As measured, GeO2 (α, tetragonal, P42/mnm) has a density of 6.239 g/cm³ (293 K). When ideal β-cristobalite GeO2 is calculated with r2SCAN meta-GGA, the density is 2.788 g/cm³, the mean distance to the nearest neighbour is 1.717 Å, the lattice constant a is 7.929 Å and the mean distance from the Ge site to its 4 nearest neighbours is 1.717 Å. We ran rev-vdW-DF2 on Pb3ZnO4 in Cm and found that its volume is 18.9 Å³/atom. When Pb4SnS3Se2 in I4mm (-0.5% strain applied along the [100] axis) is calculated with r2SCAN meta-GGA, the lattice constant c is 30.30 Å, the density is 7.263 g/cm³, the mean distance to the nearest neighbour is 2.891 Å, the shortest distance from Sn to its first shell of neighbours is 2.738 Å, the longest distance from Sn to its first shell of neighbours is 3.267 Å and the mean transverse strain is 0.163 %. We ran DFT-LDA on MoTiS3Te in P3m1 (remark: doubtful: it includes the strain energy of another functional's geometry) and found that its formation energy is -0.98 eV/atom. When Cu2GaBiSe4 in I-4 is calculated with DFT (PBEsol), the hole mass (harmonic mean over directions) is 0.780 m_e. When KLaSn2O6 in Amm2 (-1% biaxial strain in the (010) plane) is calculated with PET-OMat-S (machine-learned potential), the energy relative to the unstrained cell is 2.504 meV/atom and the mean in-plane stress, positive in tension is -2.921 GPa. When Ni2ZnGe in Fm-3m is calculated with r2SCAN meta-GGA, the density of states within about 0.2 eV of the Fermi level is 0.442 states/eV per atom and the mean Fermi velocity is 6.861 10⁵ m/s. When NbVWS8 in Cm (at 1 GPa) is calculated with r²SCAN+D3(BJ), the lattice constant a is 22.65 Å, the lattice constant b is 4.440 Å, the lattice constant c is 5.672 Å, the density is 3.401 g/cm³, the mean distance to the nearest neighbour is 2.187 Å and the shortest distance from V to its first shell of neighbours is 2.000 Å. When TaOTe in Cmmm is calculated with MACE-MPA-0 (machine-learned potential) (remark: without LO-TO splitting), the highest zone-center phonon frequency is 544 cm-1. When fluorite-type AuGa2 is calculated with CHGNet 0.3.0 (machine-learned potential), the shear modulus (Hill average) is 3.81 GPa, the Young's modulus (Hill average) is 11.22 GPa, the elastic constant C11 is 74.66 GPa, the elastic constant C12 is 68.81 GPa, the elastic constant C44 is 4.55 GPa and the Poisson's ratio (Hill average) is 0.474. Measurements on unstrained PbS (rocksalt, Fm-3m) find a smallest direct gap of 0.41 eV (300 K, direct). When galena (PbS) (+0.75% strain applied along the [001] axis) is calculated with DFT-LDA (remark: doubtful: the gap is so narrow that the bands may be crossed or inverted), the computed smallest direct gap is 0.058 eV. When Ga6SbPS4 in C2/m is calculated with DFT (PBEsol), the density of states within about 0.4 eV of the Fermi level is 0.277 states/eV per atom. We ran MACE-MPA-0 (machine-learned potential) on ordered Ga0.5Al0.5 in C2/m ((001) in-plane biaxial strain of +1%) and found that its volume is 17.4 Å³/atom. When In2Ga2AlAs5 in R3m is calculated with RPBE (remark: doubtful: it includes the strain energy of another functional's geometry), the formation energy is -0.30 eV/atom. We ran revPBE+D3(BJ) on AuCdSb in F-43m and found that its density of states within about 0.2 eV of the Fermi level is 0.302 states/eV per atom and its mean Fermi velocity is 9.067 10⁵ m/s. As measured, unstrained Si3N4 (P31c) has an optical gap of 5.6 eV (powder, diffuse reflectance edge). When alpha-Si3N4 ((0001) in-plane biaxial strain of +0.5%) is calculated with DFT (PBE), the computed smallest direct gap is 4.644 eV. When Sn3S2Se in P-3m1 (in the Pb3S2Se lattice) is calculated with DFT (PBEsol), the elastic constant C44 is 38.24 GPa, the Poisson's ratio (Hill average) is 0.223, the longitudinal speed of sound in a polycrystal is 3.924 km/s, the transverse speed of sound in a polycrystal is 2.344 km/s and the elastic Debye temperature is 258.9 K. We ran DFT (PBE) on a two-dimensional (2D) nanosheet of WSSe (+2% in-plane biaxial strain) and found that its mean electron effective mass is 0.31 m_e. As measured, unstrained Fe0.6Ni0.4 (alloy, Fm-3m) has an ordered moment of 2.44 μB (polycrystal, for Fe, 298 K, disordered, neutron scattering). We ran DFT (PBE) on Fe3Ni2 in P4/mmm ((001) in-plane biaxial strain of -2.4%) and found that its density of states within about 0.2 eV of the Fermi level is 0.677 states/eV per atom, its spin polarisation near the Fermi level is -21.54 %, its largest spin moment on one atom is 2.521 μB, its energy relative to the unstrained cell is 9.444 meV/atom and its mean in-plane stress, positive in tension is -6.140 GPa. When Pb2BiVO6 in Amm2 is calculated with WC, the hole mass (harmonic mean over directions) is 0.819 m_e. We ran r2SCAN meta-GGA on Ba4AuVO6 in Cmcm and found that its largest spin moment on one atom is 1.600 μB. When BiSb3Se4Te2 in Pm (biaxially strained by +2.4% in the (001) plane, cell otherwise fixed) is calculated with HSE06@PBE, the computed band gap is 0.67 eV. When Sc2AgCu in P4mm (on the lattice of Ti2AgCu) is calculated with AM05, the density of states within about 0.2 eV of the Fermi level is 0.950 states/eV per atom and the mean Fermi velocity is 1.714 10⁵ m/s. We ran GFN1-xTB (tight binding) on Ge2Si in Fm-3m and found that its lowest optical phonon at the zone centre (negative if imaginary) is 120.1 cm⁻¹. We ran r2SCAN meta-GGA on TiTa2NbC4 in Cmmm and found that its density of states within about 0.2 eV of the Fermi level is 0.322 states/eV per atom. We ran MACE-MPA-0 (machine-learned potential) on Al3NPAs in P3m1 (-1.5% uniaxial strain along [0001]) and found that its volume is 17.7 Å³/atom. When HfSnS2Se2 in Cm ((001) in-plane biaxial strain of +0.8%) is calculated with MACE-MPA-0 (machine-learned potential), the energy relative to the unstrained cell is 0.746 meV/atom and the mean in-plane stress, positive in tension is 0.575 GPa. Measurements on WSi2 (P6222) find a = 4.614, c = 6.414 Å (CrSi2 type, hexagonal, 300 K) and a density of 10.12 g/cm³ (CrSi2 type (C40), X-ray density). When hexagonal WSi2 in P6_222 is calculated with DFT (PBE), the lattice constant a is 4.612 Å, the lattice constant c is 6.645 Å, the density is 9.768 g/cm³, the mean distance to the nearest neighbour is 2.578 Å, the shortest distance from W to its first shell of neighbours is 2.591 Å and the longest distance from W to its first shell of neighbours is 2.687 Å. We ran r²SCAN+rVV10 on Fe2TeO6 in P4_2/mnm (AFM stacking of FM (100) layers) and found that its net magnetic moment is 0.00 μB/atom. When LiNi in Pm-3m is calculated with DFT (PBE), the volume is 11.2 Å³/atom. When MoNbSe4 in P-6m2 (pressurized to 6 GPa) is calculated with GFN1-xTB (tight binding), the density of states within about 0.2 eV of the Fermi level is 0.772 states/eV per atom. We ran DFT (PBE) on MnHgSe2 in Cm (+2% uniaxial strain along [001]) and found that its largest spin moment on one atom is 4.112 μB, its energy relative to the unstrained cell is 1.343 meV/atom and its uniaxial stress, positive in tension is 0.801 GPa.